First-principles data

PBE run on natrite (Na2CO3), +1.2% isotropic strain within the (001) plane (remark: without LO-TO splitting) finished: highest zone-center phonon = 1396 cm-1 [expt.: Na2CO3 (C2/m): highest zone-centre phonon = 1425 cm⁻¹ (film, 80 K, infrared absorption)]
SevenNet-0 (machine-learned potential) run on tetragonal ordered PtGe0.4Si0.6 (space group P4/mmm, #123) (remark: doubtful: it relaxed to a cell whose proportions differ from the given one's by over 8%) finished: volume = 15.6 Å³/atom
PBE run on GaP, two-dimensional crystal (remark: without LO-TO splitting) finished: highest zone-center phonon = 426 cm-1
PET-OMAD-S (machine-learned potential) run on SnGeSc4Te8 (space group C222), +2% biaxial strain in the (001) plane finished: volume = 29.6 Å³/atom
PBEsol run on monoclinic TiNb2HfC4 (space group C2/m, #12) finished: shortest distance from Hf to its first shell of neighbours = 2.255 Å, longest distance from Hf to its first shell of neighbours = 2.255 Å
PBEsol run on trigonal SnSi5Ge6 (space group P3m1, #156), ε_biax = +3% in the (0001) plane, all other strains zero finished: energy relative to the unstrained cell = 21.01 meV/atom, mean in-plane stress, positive in tension = 4.857 GPa
MACE-MPA-0 (machine-learned potential) run on Ni4GeSi (space group R-3m) finished: volume = 13.1 Å³/atom
r2SCAN run on ZnIn2SiO6 (space group R-3), +3% biaxial strain in the (0001) plane finished: calculated smallest direct gap = 1.832 eV
r2SCAN run on Y3ScO6 (space group P3m1) finished: hole mass (harmonic mean over directions) = 1.044 m_e
PBE run on CuPt-ordered Ga2PAs (space group R3m), +2% uniaxial strain along [11-20] finished: volume = 22.5 Å³/atom
PBE run on hexagonal AlGaIn2O6 (space group P-6m2, #187), ε_biax = +1% in the (0001) plane, all other strains zero finished: energy relative to the unstrained cell = 2.545 meV/atom, mean in-plane stress, positive in tension = 3.826 GPa
WC run on InAl3AsSb3 (space group Cm) (remark: doubtful: it includes the strain energy of another functional's geometry) finished: formation energy = -0.17 eV/atom
PET-MAD-S 1.6 (machine-learned potential) run on Li2Co3TaO8 (space group R-3m), -1% uniaxial strain along [0001] finished: energy relative to the unstrained cell = 0.630 meV/atom, uniaxial stress, positive in tension = -2.160 GPa
PBE run on orthorhombic NiCo4Si10 (space group Immm, #71), under +3.6% shear between [100] and [001] finished: density of states within about 0.4 eV of the Fermi level = 0.294 states/eV per atom, energy relative to the unstrained cell = 2.413 meV/atom, shear stress = 1.675 GPa
PBE run on rutile GeO2 (space group P42/mnm, #136) finished: volume = 9.8 Å³/atom [expt.: volume = 9.26 Å³/atom (diffraction)]
WC run on infinite-layer FeCaO2 (space group P4/mmm, #123), cell parameters taken from CaCuO2 finished: elastic constant C12 = 90.06 GPa, elastic constant C13 = 47.29 GPa, elastic constant C33 = 167.4 GPa, elastic constant C44 = 56.34 GPa, largest spin moment on one atom = 2.908 μB, Poisson's ratio (Hill average) = 0.222
SevenNet-0 (machine-learned potential) run on monoclinic InSc6GaN8 (space group C2/m, #12) finished: volume = 11.5 Å³/atom
PBE run on Hf3Si3N8 (space group P-6), on the lattice of Ge3Si3N8 finished: lowest optical phonon at the zone centre (negative if imaginary) = -428.4 cm⁻¹
rSCAN run on RhCuAl4 (space group I422), +1% uniaxial strain along [110] finished: density of states within about 0.2 eV of the Fermi level = 0.371 states/eV per atom
LDA run on tetragonal Al5Ag3 (space group P4/mmm, #123), +1% isotropic strain within the (001) plane finished: density of states within about 0.2 eV of the Fermi level = 0.340 states/eV per atom
r2SCAN run on perovskite NiKF3, +0.75% isotropic strain within the (001) plane (remark: not the ground state) finished: lowest optical phonon at the zone centre (negative if imaginary) = 129.4 cm⁻¹
PET-MAD-S 1.6 (machine-learned potential) run on InGa2Al2Sb5 (space group R3m) finished: lowest optical phonon at the zone centre (negative if imaginary) = 29.38 cm⁻¹
r2SCAN run on cubic TiZrBa2O6 (space group Fm-3m, #225), uniaxial strain ε = +1.5% along [110] finished: volume = 13.8 Å³/atom
PBEsol run on trigonal AlGa2P3 (space group P3m1, #156), ε_biax = +2% in the (0001) plane, all other strains zero finished: calculated smallest direct gap = 1.482 eV
rVV10 run on MoReTe4 (space group P-6m2) finished: spin polarisation near the Fermi level = 20.08 %
PBEsol run on rhombohedral AlInZn3O6 (space group R3m, #160), uniaxial strain ε = +1% along [0001] finished: volume = 11.5 Å³/atom
LDA run on rhombohedral ordered CdS0.5Se0.5 (space group R-3m, #166) (remark: doubtful: it includes the strain energy of another functional's geometry) finished: formation energy = -0.52 eV/atom
r2SCAN run on Mg4SeTe3 (space group I-42m) finished: electron effective mass = 0.23 m_e
PBEsol run on wurtzite AlN (space group P63mc), +3.6% shear strain between [0001] and [11-20] finished: calculated smallest direct gap = 4.108 eV [expt.: unstrained AlN (hexagonal, P63mc): band gap = 6.0 eV]
MACE-MPA-0 (machine-learned potential) run on Y2ScGaN4 (space group R-3m), on the lattice of Y2ScInN4 finished: lowest optical phonon at the zone centre (negative if imaginary) = -29.55 cm⁻¹
HSE06@PBE run on rutile-type CaBr2 (space group P42/mnm, #136), at a pressure of 1 GPa finished: calculated smallest direct gap = 5.813 eV
PBEsol run on trigonal BiCuAgPd (space group P3m1, #156) finished: volume = 18.3 Å³/atom